SevenNet-l3i5 (machine-learned potential) predicts that Mg4PdZn (space group C2/m) (-0.5% uniaxial strain along [010]) (remark: doubtful: it relaxed to a cell whose proportions differ from the given one's by over 8%) has a volume of 18.9 Å3/atom.

GGA-PBE predicts that TiPd austenite (remark: doubtful: the cell is unstable against strain in DFT) has a C11 of 142.3 GPa, a C12 of 163.4 GPa and a C44 of 45.95 GPa.

LAK predicts that a sheet of AlS (on the lattice of AlSe) has an E_vac − E_VBM of 5.58 eV.

GGA-PBEsol predicts that Co3Pt2Ni3 (space group Pm) (+4.5% uniaxial strain along [010], other dimensions held) has a net spin moment of 0.98 μB/atom.

DFT-LDA predicts that ScCo6Ge6 (space group P6/mmm, #191) has a D(E) averaged from about 0.4 eV below to about 0.4 eV above EF of 0.640 states/eV per atom.

SevenNet-0 (machine-learned potential) gives WC-type tantalum mononitride (-1.5% biaxial strain in the (0001) plane) a volume of 10.7 Å3/atom. In experiments on unstrained TaN (P-6m2), the volume is 10.78 Å³/atom (diffraction).

GGA-PBEsol gives Nb2Mo5 (space group Fmmm, #69) (+1% uniaxial strain along [100]) a D(E) averaged from about 0.2 eV below to about 0.2 eV above EF of 0.533 states/eV per atom, a strain energy per atom of 1.564 meV atom⁻¹ and a uniaxial stress (tension positive) of 3.460 GPa.

MS2 gives LuCuSn (space group P63mc, #186) (remark: doubtful: it includes the strain energy of another functional's geometry) a ΔHf of -0.62 eV/atom.

GGA-PBEsol predicts that Nb4CN3 (space group Cmmm, #65) has a volume of 10.7 Å3/atom.

GGA-PBE predicts that rock salt silver(I) chloride (space group Fm-3m, #225) (+4.5% shear strain between [001] and [110]) has an electron effective mass of 0.27 m_0. Experiment gives unstrained AgCl (Fm-3m) an electron mass of 0.431 m_e (polaron mass, cyclotron resonance).

GGA-PBE predicts that Mg2HgTe3 (space group Imm2) has a D_calc of 4.968 g/cm³, a mean nearest-neighbour (NN) spacing of 2.827 Å, an a of 4.652 Å, a b lattice parameter of 13.89 Å, a c of 6.536 Å and an average distance from the Mg site to its 4 nearest neighbors of 2.818 Å.

GGA-PBEsol gives Ta2AlN3 (space group Immm, #71) (at 8 GPa) an a of 2.892 Å, a b lattice parameter of 4.210 Å, a c of 9.456 Å, a D_calc of 12.43 g/cm³, a mean nearest-neighbour (NN) spacing of 2.049 Å and an average distance from the Ta site to its 6 nearest neighbors of 2.192 Å.

DFT-LDA gives Ti2TaNbN4 (space group P2/m, #10) (+2.4% shear strain between [001] and [010]) a D(E) averaged from about 0.2 eV below to about 0.2 eV above EF of 0.438 states/eV per atom.

GGA-PBE gives GeSi2O6 (space group C2) (-1% uniaxial strain along [100]) (remark: doubtful) a harmonic average of the effective mass of holes over crystal directions of 3.502 m_0.

r²SCAN predicts that TiRh (space group Pm-3m) (on the lattice of TiCo) has a D(E) averaged from about 0.2 eV below to about 0.2 eV above EF of 1.186 states/eV per atom and a mean Fermi velocity ⟨vF⟩ of 3.960 10⁵ m/s.

GFN1-xTB (tight binding) gives 3C-silicon carbide (-3% biaxial strain in the (111) plane) a calculated direct band gap of 3.700 eV. When unstrained SiC (cubic, F-43m) is measured, the smallest direct gap is 6.0 eV (300 K).

revPBE+D3(BJ) predicts that SnGeSSe3 (space group P3m1) (+2% uniaxial strain along [1-100], other dimensions held) (remark: doubtful: it relaxed to a cell whose proportions differ from the given one's by over 8%) has a strain energy per atom of 3.139 meV atom⁻¹ and a uniaxial stress (tension positive) of 2.184 GPa.

GGA-PBE predicts that GeSi7 (space group P-43m, #215) (-1% uniaxial strain along [111]) has an a of 5.487 Å, a D_calc of 2.707 g/cm³, a mean nearest-neighbour (NN) spacing of 2.364 Å, a min. Ge–1NN distance of 2.395 Å, a maximum first-shell bond length around germanium of 2.407 Å and an average transverse strain of 0.173 %.

HSE gives OsRuAs4 (space group P2/m) (+1.5% uniaxial strain along [001]) (remark: doubtful: the step to a band edge, which was taken from another method's bands, may not hold here) a calculated direct band gap of 1.574 eV.

GGA-PBE gives BaPbZr2O6 (space group P4/mmm, #123) (-1% biaxial strain in the (001) plane) a calculated electronic band gap of 3.23 eV.

PBE+D3(BJ) gives 3R-niobium disulphide (+0.75% shear strain between [0001] and [11-20]) a mean nearest-neighbour (NN) spacing of 2.464 Å, a min. Nb–1NN distance of 2.462 Å and a maximum first-shell bond length around niobium of 2.469 Å.

r²SCAN gives NbMo3N4 (space group P2/m, #10) (-0.5% uniaxial strain along [001]) a maximum first-shell bond length around nitrogen of 2.198 Å and an average transverse strain of 0.135 %.

revPBE gives AgIn (space group P3m1, #156) (-0.8% uniaxial strain along [0001]) (remark: doubtful) a D(E) averaged from about 0.2 eV below to about 0.2 eV above EF of 0.322 states/eV per atom.

PBE+D3(BJ) predicts that a sheet of BiSbTe3 has an E_vac − E_VBM of 5.11 eV.

SevenNet-0 (machine-learned potential) gives Pb2ZrSnO6 (space group I4mm, #107) a volume of 14.6 Å3/atom.

DFT-LDA predicts that In3Ga4P7 (space group R3m, #160) (remark: doubtful: it includes the strain energy of another functional's geometry) has a ΔHf of -0.29 eV/atom.

GGA-PBEsol gives MnS2 (manganese disulfide) (space group Pa-3, #205) (spins alternating (111) planes) a volume of 13.4 Å3/atom.

optB88-vdW gives Rb2TaNbS6 (space group Fm-3m, #225) a calculated electronic band gap of 0.00 eV.

GGA-PBEsol gives Ni3Cu (space group P-6m2, #187) a ΔHf of 0.03 eV/atom.

WC predicts that Ba2YInSe5 (space group Cmc21, #36) has a calculated direct band gap of 1.038 eV. As measured, it has a band gap of 2.31 eV (powder, diffuse reflectance).

GFN1-xTB (tight binding) gives GeSi2N4 (space group Cc) an electron effective mass of 0.70 m_0.

GGA-PBEsol predicts that Ga2AlAs3 (space group Imm2, #44) (-0.8% biaxial strain in the (001) plane) has a wavenumber of the lowest-lying optical phonon at the Brillouin zone centre (negative if imaginary) of 72.98 cm-1.